Within vdW-DF-cx, tetragonal silver tetraiodocadmate in I-42m (remark: without LO-TO splitting) is found to have a top zone-centre optical mode of 150 cm^-1.
Ca<sub>4</sub>Sc<sub>6</sub>O<sub>13</sub> in I-43m was studied in HSE12s (remark: without LO-TO splitting), where its top zone-centre optical mode equals 716 cm^-1.
LaBN2 in R-3m (-2.25% biaxial strain in the (10-10) plane) was studied in r²SCAN (remark: without LO-TO splitting), where its top zone-centre optical mode equals 1738 cm^-1.
Within GGA-PBEsol, InAl<sub>5</sub>N<sub>4</sub>As<sub>2</sub> in R3 ((0001) in-plane biaxial strain of +0.8%) (remark: without LO-TO splitting) is found to have a top zone-centre optical mode of 781 cm^-1.
Within r²SCAN+D3(BJ), IrSnSe<sub>4</sub> in C2/m ((100) in-plane biaxial strain of +1.6%) (remark: without LO-TO splitting) is found to have a top zone-centre optical mode of 213 cm^-1.
Within PET-OMAD-S (machine-learned potential), Y<sub>2</sub>Sc<sub>2</sub>InN<sub>5</sub> in Immm (remark: without LO-TO splitting) is found to have a top zone-centre optical mode of 610 cm^-1.
Within GGA-PBEsol, BaPdLiIn in R3m (remark: without LO-TO splitting) is found to have a top zone-centre optical mode of 385 cm^-1.
Zr<sub>5</sub>Co in P4/mmm (in the unit cell of Ti<sub>5</sub>Co) was studied in HSE (remark: without LO-TO splitting), where its top zone-centre optical mode equals 296 cm^-1.
Ti2InSb3 in P-4m2 was studied in PET-OMAD-S (machine-learned potential) (remark: without LO-TO splitting), where its top zone-centre optical mode equals 251 cm^-1.
Within r²SCAN, anti-CdI2-type dititanium monoxide (remark: without LO-TO splitting) is found to have a top zone-centre optical mode of 496 cm^-1.
Sc<sub>2</sub>InN<sub>3</sub> in P-3m1 (-0.5% strain applied along the [0001] axis) was studied in GGA-PBEsol (remark: without LO-TO splitting), where its top zone-centre optical mode equals 617 cm^-1.
Within GGA-PBEsol, Mg<sub>3</sub>ZnSn<sub>2</sub>O<sub>8</sub> in P-3m1 (remark: without LO-TO splitting) is found to have a top zone-centre optical mode of 722 cm^-1.
ordered MgS<sub>0.75</sub>Te<sub>0.25</sub> in R3m was studied in r²SCAN (remark: without LO-TO splitting), where its top zone-centre optical mode equals 396 cm^-1.
SrAgBi in P6<sub>3</sub>mc was studied in r²SCAN (remark: without LO-TO splitting), where its top zone-centre optical mode equals 135 cm^-1.
TlGeI<sub>3</sub> in R-3 was studied in HISS (remark: without LO-TO splitting), where its top zone-centre optical mode equals 177 cm^-1.
Within GGA-PBEsol, InAl<sub>3</sub>P<sub>2</sub>Sb<sub>2</sub> in P-4m2 (remark: without LO-TO splitting) is found to have a top zone-centre optical mode of 381 cm^-1.
Ga<sub>8</sub>PAs<sub>6</sub>Sb in R3m was studied in GGA-PBEsol (remark: without LO-TO splitting), where its top zone-centre optical mode equals 352 cm^-1.
Experimentally, CdTe (F-43m) has a highest zone-centre phonon of 141 cm⁻¹ (Raman scattering). wurtzite cadmium(II) telluride was studied in GGA-PBEsol (remark: without LO-TO splitting), where its top zone-centre optical mode equals 143 cm^-1.
Within r²SCAN, Ti4V in I4/m (remark: without LO-TO splitting) is found to have a top zone-centre optical mode of 222 cm^-1.
Within PET-MAD-S 1.6 (machine-learned potential), YZrAg<sub>2</sub> in Amm2 (remark: without LO-TO splitting) is found to have a top zone-centre optical mode of 170 cm^-1.
Experiment gives unstrained CdSe (zincblende, F-43m) a zone-centre TO phonon of 169 cm⁻¹ (300 K). Within DFT-LDA, zinc-blende cadmium(II) selenide in F-43m (-3% strain applied along the [110] axis) (remark: without LO-TO splitting) is found to have a top zone-centre optical mode of 183 cm^-1.
Ti<sub>2</sub>MoPt in Fm-3m was studied in r²SCAN (remark: without LO-TO splitting), where its top zone-centre optical mode equals 268 cm^-1.
PtPdSe4 in P21/c was studied in r²SCAN+rVV10 (remark: without LO-TO splitting), where its top zone-centre optical mode equals 266 cm^-1.
Within r²SCAN, RbKZnSn in P2<sub>1</sub>/m (remark: without LO-TO splitting) is found to have a top zone-centre optical mode of 238 cm^-1.